DFT results

| Formula | Symmetry | System | expt. | Theory | Remark | Result |
|---|---|---|---|---|---|---|
| half-Heusler MgAuSn | - | - | - | PET-OMat-S (machine-learned potential) | - | enthalpy of formation -0.44 eV per atom |
| AlB2-type MnB₂ | - | uniaxial [1-100] strain of +1.5% | unstrained MnB2 (AlB2 type, P6/mmm): saturation moment per atom 0.0633 μB | DFT (LDA) | - | net spin moment 0.00 μB/atom |
| Sr₅MgS₆ | C2/m, #12 | uniaxial [010] strain of +1.2% | - | PET-OMat-S (machine-learned potential) | - | lowest optical-branch frequency at the BZ center (negative for an imaginary mode) 69.05 cm-1 |
| VRh | P2/m, #10 | - | VRh (P4/mmm): volume 13.58 Å³/atom (diffraction) | HISS | - | mean atomic volume 13.1 A^3/atom |
| ScGe₂SbS₅ | Cm, #8 | - | - | PET-OMat-S (machine-learned potential) | - | mean atomic volume 23.6 A^3/atom |
| VW2CN2 | Amm2 | on the lattice of NbW2CN2 | - | DFT-r2SCAN | - | density of states within about 0.2 eV of the Fermi energy 0.397 states/eV per atom; isotropically averaged Drude plasma energy 4.040 eV; bulk resistivity × MFP, directional mean 12.73 10⁻¹⁶ Ω m² |
| Li₂BiSbSe₄ | P2/m, #10 | - | - | MACE-MPA-0 (machine-learned potential) | without LO-TO splitting | ω_max(Γ) 234 cm-1 |
| CuSbS | Pmn2₁, #31 | - | - | WC | doubtful: it includes the strain energy of another functional's geometry | enthalpy of formation -0.14 eV per atom |
| ScPt₅S | P4/mmm, #123 | - | - | DFT-PBEsol | - | mean atomic volume 15.6 A^3/atom |
| Sr2CuO2Br | R-3m | - | - | PET-MAD-S 1.6+D3(BJ) (machine-learned potential) | - | isotropic average of the lattice thermal conductivity tensor at 300 K 5.659 W/(m K); basal-plane (⊥ c) lattice thermal conductivity at T = 300 K 5.945 W/(m K); c-axis component of the lattice thermal conductivity tensor at 300 K 5.085 W/(m K); directionally averaged lattice thermal conductivity at 300 K without isotope scattering 5.726 W/(m K) |
| Mg3CdO4 | Pmm2 | - | - | DFT-HSE06 | doubtful: it includes the strain energy of another functional's geometry | enthalpy of formation -2.28 eV per atom |
| MoP₂ | Cmc2₁, #36 | - | - | DFT-r2SCAN | - | density of states within about 0.2 eV of the Fermi energy 0.160 states/eV per atom |
| InGaAl₂N₄ | P3m1, #156 | - | - | DFT-HSE06 | - | calculated Eg^dir 2.310 eV |
| BaMgAsF | P4/nmm | - | - | r²SCAN+SOC | - | mean atomic volume 23.2 A^3/atom |
| RbPbTlBr₆ | P312, #149 | - | - | GW (G0W0@r²SCAN) | - | calculated electronic band gap 3.38 eV |
| Ga₄CO₄ | Cmc2₁, #36 | - | - | r²SCAN+D4 | - | mean clamped-ion dielectric constant 3.799; polarization-averaged long-wavelength refractive index 1.949 |
| MnAl | P4/mmm, #123 | - | MnAl (τ, P4/mmm): ordered moment 1.94 μB (for Mn) | rVV10 | - | density of states within about 0.2 eV of the Fermi energy 0.988 states/eV per atom; mean magnitude of the group velocity on the Fermi surface 2.725 10⁵ m/s; spin polarization P close to the Fermi level -81.13 %; maximum local spin moment 1.815 μ_B |
| V4InGaC2 | P-6m2 | - | - | DFT-r2SCAN | - | ρ(300 K) 27.9 μΩ cm |
| In₃AlAs₂Sb₂ | Fmm2, #42 | - | - | SCAN | doubtful: the gap is so narrow that the bands may be crossed or inverted | calculated electronic band gap 0.03 eV |
| InPtPd₂ | P4/mmm, #123 | - | - | HSE03 | - | density of states within about 0.2 eV of the Fermi energy 0.565 states/eV per atom; mean magnitude of the group velocity on the Fermi surface 4.668 10⁵ m/s |
| Cu₂B₂STeSe₂ | C2, #5 | - | - | optPBE-vdW | - | polycrystalline transverse sound velocity 2.883 km s⁻¹; elastic Debye temperature θD 364.9 K |
| HfSTe | P-6m2, #187 | - | - | rVV10 | without LO-TO splitting | ω_max(Γ) 352 cm-1 |
| InGa5Sb6 | Pmm2 | - | - | DFT-r2SCAN | doubtful: the gap is so narrow that the bands may be inverted | direction-averaged hole mass mh (harmonic mean) 0.049 mₑ |
| NaSe | Cmce, #64 | - | - | DFT-r2SCAN | doubtful: it relaxed to a cell whose proportions differ from the given one's by over 8%; without LO-TO splitting | ω_max(Γ) 248 cm-1 |